First-principles data

[DFT-LDA] tungsten rhenium sulfide (WReS4) (P-6m2): atomic volume = 16.7 Å³ per atom
[SevenNet-0 (machine-learned potential)] titanium dioxide (P42/nmc): atomic volume = 10.1 Å³ per atom; vs experiment: TiO2 (P42/mnm): volume 10.41 Å³/atom (diffraction)